Task: estimate the LDA result for orthorhombic SnGeSe₂ (space group Pmc2₁) (remark: doubtful: it includes the strain energy of another functional's geometry).
Answer: E_f -0.30 eV per atom

Q: What does PBEsol give for the neutral point defect Liᵢ in tetragonal Ba₂HfZrO₆ (space group P4/mmm) (30-atom cell)?
A: The largest displacement magnitude among host-lattice atoms is 0.392 Å.

Task: estimate the PBEsol result for monoclinic hafnium titanate (space group P2/c).
Answer: shortest interatomic distance 1.915 Å

Task: estimate the HSEsol result for monoclinic Mg₃Zn₄O₇ (space group Cm).
Answer: calculated largest E_g near the Fermi energy 3.211 eV and calculated gap between the highest occupied and lowest unoccupied levels 3.211 eV

Q: What does PBEsol+SOC give for rhombohedral gallium phosphide (space group R-3m)?
A: The calculated smallest direct gap is 1.032 eV.
When GaP (F-43m) is measured, the smallest direct gap is 2.78 eV (E0 end point of the alloy series).

Q: What does PBEsol give for ZnSn3Te4 (space group Pm-3m)?
A: The ρ_calc is 6.657 g/cc, the average distance from each atom to its closest neighbor is 3.074 Å, the unit cell dimension a is 6.149 Å, the average distance from Sn to its 6 nearest neighbors is 3.074 Å and the average distance from Zn to its 6 nearest neighbors is 3.074 Å.

Q: What does PBEsol give for wurtzite zinc selenide(10-10) (space group P6₃mc) (3.4 Å film)?
A: The surface energy per unit area is 0.31 J/m2.
In the lab, ZnSe (F-43m) shows a surface energy of 0.6 J/m² ((110) face, fracture energy, fracture experiments).

Task: estimate the PBE+D3(BJ) result for orthorhombic Ba₂Sn(010) (space group Pnma) (11.1 Å film).
Answer: CBM depth below vacuum 2.23 eV

Task: estimate the PBEsol result for cubic Fe₃HgC (space group Pm-3m).
Answer: total magnetic moment per atom 1.31 μ_B/atom

Q: What does PBE+D3(BJ) give for a two-dimensional (2D) nanosheet of rhombohedral bismuth telluride (space group R-3m) (2 layers)?
A: The ionization energy is 4.96 eV.
In experiments on Bi2Te3 (R-3m), the ionisation energy is 5.3 eV (photoemission threshold).

Q: What does PBE give for the (11-20) surface of Al2NP (space group P3m1) (5.2 Å film)?
A: The surface energy per unit area is 0.67 J/m2.

Task: estimate the MACE-MPA-0+D3(BJ) (machine-learned potential) result for orthorhombic ScTaN₂O (space group Cmmm).
Answer: Debye temperature from elastic constants 303.5 K

Task: estimate the MACE-MPA-0 (machine-learned potential) result for the (110) surface of Heusler MnCo2Sb (space group Fm-3m) (8.4 Å film).
Answer: surface energy per unit area 1.05 J/m2

Q: What does PET-OMat-S (machine-learned potential) give for triclinic CuNiZn₂S₈ (space group P-1)?
A: The compression modulus is 74 GPa.

Q: What does LDA give for rhombohedral yttrium scandate(11-20) (space group R3c) (8.3 Å film)?
A: The CBM depth below vacuum is 2.75 eV.

Q: What does PBEsol give for Sr3SnHf2O9 (space group Cmmm)?
A: The E_f is -3.10 eV per atom.

Task: estimate the EAM (force field) result for Ta2W2Mo (space group Fmm2).
Answer: lowest zone-center optical phonon frequency (negative if imaginary) 60.94 cm⁻¹

Q: What does PBEsol give for rhombohedral Al₄PAs₂Sb (space group R3m)?
A: The mean atomic volume is 23.8 Å^3/atom.

Q: What does r²SCAN give for a neutral In vacancy (next to 3 As and 1 P) in In3PAs2 (space group Imm2) (30-atom cell)?
A: The calculated largest E_g near the Fermi energy is 0.494 eV and the calculated gap between the highest occupied and lowest unoccupied levels is 0.000 eV.
Experiment gives undoped In3PAs2 (alloy, F-43m) a band gap of 0.7 eV (0 K, transmission edge and photoluminescence).

Task: estimate the r²SCAN result for the point defect H(O) (site 3 of 4) in trigonal KRbAl₂Ge₂O₈ (space group P3) (4.17% H).
Answer: net spin magnetisation per cell 1 μB and maximum site-projected spin moment 0.297 μB

Q: What does PBEsol give for a thin (001)-oriented layer of TiCu₂ (about 9 Å thick (on the ordered crystal's own axes), with Si for the outermost Cu)?
A: The average distance from each atom to its closest neighbor is 2.532 Å, the out-of-plane distance between the outermost atoms is 6.888 Å and the nearest-neighbor distance between a substituted site and the rest of the film is 2.528 Å.

Q: What does r²SCAN give for NiIn2 (space group Fm-3m)?
A: The unit cell dimension a is 6.170 Å.

Q: What does MACE-MPA-0 (machine-learned potential) give for TaCo3Al2 (space group Pmma)?
A: The arithmetic mean of the Voigt and Reuss shear moduli is 71.49 GPa, the E_VRH is 192.2 GPa and the maximum zone-centre vibrational frequency of the computational cell is 345.9 cm⁻¹.

Task: estimate the PBEsol result for hexagonal Rh₃Al(0001) (space group P6₃/mmc) (8.6 Å film).
Answer: density of states within about 0.2 eV of the Fermi energy 1.247 states/eV per atom